Computed values

ZrSnCl8 (P2) was studied in PBE+D3(BJ), where its average volume per atom equals 27.5 A^3/atom.
Sb2SeTe2 (R3m) (+0.5% uniaxial strain along [1-100]) was studied in PBE+D3(BJ), where its unit-cell parameter a equals 4.208 angstrom, its cell length c equals 29.04 angstrom, its crystallographic density Dx equals 6.484 g cm⁻³, its nearest-neighbor distance averaged over all atoms equals 2.954 angstrom, its smallest first-neighbour distance of tellurium equals 2.985 angstrom and its longest center-to-vertex distance in the Te coordination polyhedron equals 3.177 angstrom.
ordered W0.5Mo0.5O3 (P4/nmm) was studied in r²SCAN, where its directionally averaged hole effective mass (harmonic mean) equals 1.564 m₀.
Within HSE06@PBE, Mg2Cd3ZnTe6 (C222) (uniaxial [100] strain of +0.5%) is found to have a calculated bandgap of 1.98 eV.
Within GGA-PBEsol, HfTi2IrSi4 (Pm) (-1.5% biaxial strain in the (001) plane) is found to have a DOS within ~0.2 eV of EF of 0.498 states/eV per atom, an energy relative to the unstrained structure of 4.904 meV/atom and a half-trace of the in-plane stress tensor (compression negative) of -3.349 GPa.
Sn3ZnO4 (Fmm2) was studied in r²SCAN+D3(BJ)-ATM, where its CBM effective mass equals 0.33 m₀.
ordered K2Se0.25S0.75 (Pm-3m) was studied in HSE06@PBE, where its calculated min. direct gap equals 3.109 eV.
TaV3O8 (Amm2) (uniaxial [010] strain of +0.5%) was studied in r²SCAN, where its DOS within ~0.4 eV of EF equals 0.293 states/eV per atom, its DOS spin polarization near EF equals 99.91 % and its maximum local spin moment equals 1.693 Bohr magnetons.
Au7Cu3 (C2) was studied in WC (remark: doubtful: the k-mesh, or the interpolation on it, may be too coarse), where its DOS within ~0.2 eV of EF equals 0.323 states/eV per atom.
Pt3Pd3Sb2 (I-4m2) was studied in AM05 (remark: doubtful), where its DOS within ~0.2 eV of EF equals 0.174 states/eV per atom.
MoSi2 (P6/mmm) was studied in rSCAN (remark: doubtful: it includes the strain energy of another functional's geometry), where its energy relative to the P6222 phase equals 669.3 meV/atom.
Within r²SCAN+rVV10, ordered MnPS1.5Se1.5 (R3) ((0001) plane strained biaxially by -0.5%) is found to have a maximum local spin moment of 4.369 Bohr magnetons, an energy relative to the unstrained structure of 0.459 meV/atom and a half-trace of the in-plane stress tensor (compression negative) of -0.666 GPa. Experiment gives unstrained MnPS1.5Se1.5 (alloy, layered rhombohedral, MnPSe3 type, R-3) an ordered moment of 4.37 μB (for Mn, 15 K, neutron magnetic PDF).
ordered Mg0.25Cd0.5Zn0.25Te (Cm) (under uniaxial strain of +1% in the [001] direction, other dimensions fixed) was studied in GGA-PBE, where its CBM effective mass equals 0.09 m₀.
ordered NiSi0.125Ge0.875 (Pm) was studied in SevenNet-0 (machine-learned potential) (remark: without LO-TO splitting), where its ω_max(Γ) equals 324 cm-1.
Within GGA-PBE, Mg2HgTe3 (Imm2) is found to have a formation energy from the elements of -0.63 eV/atom.
PbGeO2S2 (Cmmm) was studied in GGA-PBE, where its average volume per atom equals 17.6 A^3/atom.
Within PET-MAD-S 1.6+D3(BJ) (machine-learned potential), GaN (P63/mmc) is found to have an average volume per atom of 9.5 A^3/atom. Experiment gives GaN (P63mc) a volume of 11.52 Å³/atom (diffraction).
rhombohedral As (uniaxial [1-100] strain of -1.2%) was studied in SevenNet-l3i5+D3(BJ) (machine-learned potential), where its softest optical mode frequency at q = 0 (negative if unstable) equals 170.2 cm-1.
ZrNbNi2 (Pm) was studied in AM05 (remark: doubtful: it includes the strain energy of another functional's geometry), where its formation energy from the elements equals -0.28 eV/atom.
Within GGA-PBEsol, ordered Ba0.5Ca0.5SnO3 (Fm-3m) (at the lattice parameters of BaCaTi2O6) is found to have a calculated bandgap of 2.82 eV.
ordered Sn0.5Ge0.25Si0.25O2 (R3m) was studied in LAK, where its calculated min. direct gap equals 3.330 eV.
Within GGA-PBEsol, ordered In0.5Al0.5P0.25As0.75 (R3m) is found to have a unit-cell parameter a of 4.118 angstrom, a cell length c of 40.51 angstrom, a crystallographic density Dx of 4.516 g cm⁻³ and a nearest-neighbor distance averaged over all atoms of 2.485 angstrom.
Within PET-OMat-S (machine-learned potential), antifluorite Mg2Sn (Fm-3m) is found to have a softest optical mode frequency at q = 0 (negative if unstable) of 174.5 cm-1.
ordered In0.5Ga0.5AlSe3 (P-3m1) was studied in GGA-PBE (remark: doubtful: it includes the strain energy of another functional's geometry), where its formation energy from the elements equals -0.53 eV/atom.
Within r²SCAN, KYMo2O6 (P4/mmm) is found to have a DOS within ~0.2 eV of EF of 0.353 states/eV per atom.
FeB2 (Pnma) ((010) plane strained biaxially by -2%) was studied in r²SCAN, where its average volume per atom equals 6.9 A^3/atom. Experimentally, unstrained FeB2 (P6/mmm) has a volume of 8.12 Å³/atom (diffraction).
Within r²SCAN, Ba3Al2Si2 (Immm) ((100) plane strained biaxially by +1.5%) is found to have an average volume per atom of 32.4 A^3/atom. As measured, unstrained Ba3Al2Si2 (Immm) has a volume of 29.86 Å³/atom (diffraction).
tetragonal WSi2 (I4/mmm) (-0.75% uniaxial strain along [100]) was studied in GGA-PBE, where its cell length c equals 7.877 angstrom, its crystallographic density Dx equals 9.759 g cm⁻³, its nearest-neighbor distance averaged over all atoms equals 2.614 angstrom, its smallest first-neighbour distance of silicon equals 2.609 angstrom, its longest center-to-vertex distance in the Si coordination polyhedron equals 2.637 angstrom and its average transverse strain equals 0.146 %. When unstrained WSi2 (I4/mmm) is measured, the density is 9.8 g/cm³. When unstrained WSi2 (MoSi2 type, I4/mmm) is measured, a = 3.218, c = 7.896 Å.
PtAgCuAl (Pmmm) (uniaxial [010] strain of -0.5%) was studied in optB88-vdW, where its DOS within ~0.2 eV of EF equals 0.373 states/eV per atom, its ⟨vF⟩ equals 7.336 10⁵ m/s, its energy relative to the unstrained structure equals 0.067 meV/atom and its uniaxial stress σ (positive in tension) equals -0.273 GPa.
alpha-GeSe (Pnma) was studied in rev-vdW-DF2, where its average volume per atom equals 24.4 A^3/atom. Measurements on GeSe (Pnma) find a volume of 22.91 Å³/atom (diffraction).
A sheet of CrAsS4 (+2.25% biaxial strain in its plane) was studied in SCAN (remark: not the ground state), where its electron affinity χ equals 5.67 eV.
TiPtNi2Si4 (Pm) was studied in GGA-PBEsol, where its formation energy from the elements equals -0.51 eV/atom.